Simulation summary

| Compound | Symmetry | System | Functional | Remark | Result | measured |
|---|---|---|---|---|---|---|
| AuAgCd6 | R-3m | - | DFT (PBE) | - | density of states within about 0.2 eV of the Fermi level 0.286 states/eV per atom | - |
| Hf3Ti3Al6C10 | P3m1 | at 10 GPa | r2SCAN meta-GGA | - | volume 11 Å³/atom | - |
| SnSiO4 | Cmmm | - | r2SCAN+D3(BJ) | without LO-TO splitting | top optical phonon 867 cm-1 | - |
| ordered AlTe0.25Se0.375S0.375 | Cm | - | r2SCAN+D3(BJ) | - | mean electron mass 0.48 m_e | - |
| B2NP | Cm | - | GFN1-xTB (tight binding) | - | shear modulus (Hill average) 94.20 GPa; Young's modulus (Hill average) 242.6 GPa; Poisson's ratio (Hill average) 0.288; longitudinal speed of sound in a polycrystal 10.60 km/s; transverse speed of sound in a polycrystal 5.786 km/s; elastic Debye temperature 897.0 K | - |
| Al4SbAs2P | P-42m | - | revPBE | - | computed band gap 0.7 eV | - |
| ordered Sr0.5Ba0.5TiO3 | Fm-3m | - | DFT (PBE) | - | elastic Debye temperature 628.1 K | - |
| LiGaSiO4 | C2/m | at 8 GPa | PBE0@PBE | - | computed smallest direct gap 6.684 eV | - |
| C2Si3 | R3m | - | DFT (PBEsol) | - | volume 12 Å³/atom | - |
| SrPbSiGeO6 | Pmmm | -1.5% biaxial strain in the (001) plane | PBE+D3(BJ) | - | volume 11 Å³/atom | - |
| Pd3Cu | Cmmm | - | rSCAN | - | density of states within about 0.2 eV of the Fermi level 1.024 states/eV per atom; mean Fermi velocity 3.538 10⁵ m/s | - |
| Sc2GaAl3N6 | Cm | +2% biaxial strain in the (100) plane | DFT (PBE) | - | mean electron mass 0.32 m_e | - |
| MgIn2SiO6 | I4/m | - | MACE-MPA-0 (machine-learned potential) | - | lowest optical phonon at the zone centre (negative if imaginary) -262.7 cm⁻¹ | - |
| SiO2 | P6222 | -1% biaxial strain in the (11-20) plane | PBE+D3(BJ) | doubtful | hole mass (harmonic mean over directions) 2.814 m_e | - |
| MoVS2Te2 | P-6m2 | - | PBE+D3(BJ) | - | energy of formation -0.6 eV/atom | - |
| ordered Cs0.5Rb0.5AgF3 | I422 | - | r2SCAN meta-GGA | - | density of states within about 0.4 eV of the Fermi level 0.257 states/eV per atom | - |
| Cd5ZnS6 | P3m1 | -0.5% biaxial strain in the (0001) plane | DFT (PBEsol) | doubtful | mean electronic relative permittivity 6.257; long-wavelength refractive index (mean over directions) 2.501 | - |
| ordered Sn0.75Si0.25O2 | C2 | - | DFT (PBEsol) | - | lowest optical phonon at the zone centre (negative if imaginary) 65.94 cm⁻¹ | - |
| chalcopyrite CuAlS2 | I-42d | on the lattice of CuGaS2 | DFT (PBE) | - | hole mass (harmonic mean over directions) 0.668 m_e | unstrained CuAlS2 (I-42d): hole mass 1.1 m_e (single crystal, heavy holes, topmost valence band V1, from exciton translation mass 1.0-1.3, exciton reflectivity analysis) |
| TaNbS5 | Amm2 | at 1.5 GPa | DFT (PBE) | - | longest distance from S to its first shell of neighbours 2.550 Å; change in volume -2.047 % | - |
| Ti3AlGe2 | P63/mmc | - | PET-MAD-S 1.6 (machine-learned potential) | without LO-TO splitting | top optical phonon 364 cm-1 | - |
| MgAgB2 | P-6m2 | at 6 GPa | DFT-LDA | - | density of states within about 0.2 eV of the Fermi level 0.292 states/eV per atom; mean Fermi velocity 7.676 10⁵ m/s | - |
| dhcp Pd | P63/mmc | - | DFT-LDA | - | volume 14 Å³/atom | Pd (Fm-3m): volume 14.75 Å³/atom (diffraction) |
| TaAl | R-3m | - | DFT-LDA | - | density of states within about 0.2 eV of the Fermi level 0.602 states/eV per atom; mean Fermi velocity 5.097 10⁵ m/s | - |